r²SCAN+rVV10 predicts that rock-salt neodymium monoselenide (space group Fm-3m, no. 225) has a calculated density of 7.06 g/cm3, a decomposition energy ΔE<sub>d</sub> (compound minus competing phases) of -71 meV/atom and a total DOS at the Fermi energy of 0.48 per eV per atom. DFT (r2SCAN) predicts that Zr<sub>3</sub>SnO<sub>8</sub>(1 1 0) surface (space group P-43m, no. 215) has a surface energy per unit area of 1.94 J/m2. r²SCAN+rVV10 predicts that BaAuGa (space group P213) has a shear modulus G of 18 GPa and a Young's modulus of 48 GPa. DFT (r2SCAN) predicts that Ba<sub>4</sub>HfO<sub>6</sub> (space group R-3c, no. 167) has a net spin moment of 0.00 μB/atom. DFT (r2SCAN) gives Ca<sub>4</sub>Ta<sub>2</sub>O<sub>9</sub> (space group P-3c1, no. 165) a calculated density of 5.49 g/cm3, a decomposition energy ΔE<sub>d</sub> (compound minus competing phases) of 16 meV/atom and an atomisation energy per atom of 6.63 eV atom⁻¹. PBE0 predicts that Ba<sub>8</sub>Sr<sub>23</sub>ZrO<sub>32</sub> (space group P4/mmm, no. 123) has a calculated density of 5.37 g/cm3 and a decomposition energy ΔE<sub>d</sub> (compound minus competing phases) of 101 meV/atom. r²SCANh predicts that Ba15MoP48 (space group P1) (remark: the magnetic order is undecided) has a largest atomic magnetic moment of 1.28 Bohr magnetons and a magnetisation μ<sub>0M</sub> of 0.01 T. r²SCAN+rVV10 gives the (001) surface of MnSnI4 (space group C2/m) (remark: perhaps lowered by a distortion) a surface energy per unit area of 0.20 J/m2. DFT (r2SCAN) predicts that GdNi2Zn3 (space group P6/mmm) has a volume per atom of 15.2 Å³/atom. r²SCAN+rVV10 predicts that Sr<sub>3</sub>Al<sub>2</sub>P<sub>4</sub> (space group C2/c, no. 15) has a volume per atom of 24.7 Å³/atom. DFT (r2SCAN) gives Mg8Hg3RuS12 (space group P1) a volume per atom of 23.1 Å³/atom. DFT (r2SCAN) gives ThAu<sub>2</sub>Al<sub>2</sub> (space group I4/mmm, no. 139) a formation enthalpy of -0.68 eV atom⁻¹. r²SCAN+rVV10 predicts that Sc<sub>12</sub>Ni<sub>6</sub>Te (space group Im-3, no. 204) has a calculated density of 4.64 g/cm3, a decomposition energy ΔE<sub>d</sub> (compound minus competing phases) of 26 meV/atom, an atomisation energy per atom of 4.78 eV atom⁻¹ and a total DOS at the Fermi energy of 0.72 per eV per atom. r²SCAN+rVV10 predicts that SnHgAg₂Te₂S₂ (space group #1) has a net spin moment of 0.00 μB/atom. the study of a defect (r²SCAN, against HSE06's band edges, with one trapped carrier's self-interaction removed) predicts that In<sub>Ti</sub> in tetragonal barium titanate has a ΔH<sub>f</sub> of the defect at E<sub>F</sub> = E<sub>VBM</sub> + E<sub>g</sub>/2 in its most favorable growth limit of -0.35 eV and a mid-gap defect formation energy minimised over sites and allowed chemical potentials of -0.35 eV. DFT (r2SCAN) gives KSnAs (space group P63mc) a volume per atom of 31.7 Å³/atom. In the lab, KSnAs (P63mc) shows a volume of 31.13 Å³/atom (diffraction). DFT (r2SCAN) predicts that the (102) surface of FeCo2 (space group P4/mmm) has a surface energy per unit area of 2.72 J/m2. DFT (r2SCAN) gives SrPd4Si2 (space group P42/mnm) a difference in adsorption energy (H minus CO) at the r2SCAN level of 1.06 eV. r²SCAN+rVV10 predicts that Ge2TeS (space group P21/m) has a net spin moment of 0.00 μB/atom. DFT (r2SCAN) gives Sr<sub>7</sub>Au<sub>3</sub> (space group P6<sub>3</sub>mc, no. 186) a bulk elastic modulus of 23 GPa. r²SCAN+rVV10 gives Mg<sub>7</sub>Cd<sub>16</sub>Zn<sub>8</sub>WSe<sub>32</sub> (space group P1, no. 1) a bulk elastic modulus of 55 GPa. DFT (r2SCAN) predicts that Zn<sub>8</sub>NiTa<sub>15</sub>N<sub>32</sub> (space group C2, no. 5) has a volume per atom of 11.8 Å³/atom. r²SCAN+rVV10 predicts that the (1 1 -1) face of ScO<sub>2</sub> (scandium dioxide) (space group C2/m, no. 12) (remark: about 0.6 eV more on a face of like energy) has a depth of the conduction band minimum below the vacuum level in semilocal DFT of 2.38 eV and a semilocal ionization energy of 6.34 eV. DFT (r2SCAN) gives Zr<sub>8</sub>C<sub>5</sub> (space group R-3m, no. 166) a formation enthalpy of -0.83 eV atom⁻¹. DFT (r2SCAN) predicts that Th4As3S (space group P2/c) has a calculated density of 9.37 g/cm3, a decomposition energy ΔE<sub>d</sub> (compound minus competing phases) of 6 meV/atom, an atomisation energy per atom of 6.12 eV atom⁻¹ and a total DOS at the Fermi energy of 0.59 per eV per atom. DFT (r2SCAN) predicts that Hf<sub>4</sub>N<sub>3</sub>(10-17) surface (space group R3m, no. 160) has a surface energy per unit area of 1.87 J/m2. DFT (r2SCAN) predicts that Ra<sub>2</sub>Y<sub>2</sub>O<sub>5</sub> (space group Pbam, no. 55) has a depth of the hole polaron level of 1.48 eV and a self-trapping energy E<sub>ST</sub> of a hole of 0.56 eV. DFT (r2SCAN) gives Sc12Co5In (space group Immm) a formation enthalpy of -0.24 eV atom⁻¹. hybrid DFT (HSE06) predicts that PtSn<sub>15</sub>Te<sub>16</sub> (space group Im-3m, no. 229) has a calculated energy band gap of 0.00 eV. r²SCAN+rVV10 gives Bi<sub>2</sub>Te<sub>3</sub> (bismuth telluride) (space group C2/m, no. 12) a calculated density of 7.67 g/cm3, a decomposition energy ΔE<sub>d</sub> (compound minus competing phases) of 66 meV/atom and an atomisation energy per atom of 2.72 eV atom⁻¹. Experimentally, Bi2Te3 (R-3m) has a density of 7.73 g/cm³ (298 K) and a cohesive energy of 2.34 eV per atom (heats of formation). r²SCAN+rVV10 gives As2Te2S (space group P21/c) a net spin moment of 0.00 μB/atom. PBE0 gives perovskite gadolinium orthogallate a calculated E<sub>g</sub> (direct) of 6.45 eV, a calculated density of 8.14 g/cm3 and a decomposition energy ΔE<sub>d</sub> (compound minus competing phases) of 39 meV/atom.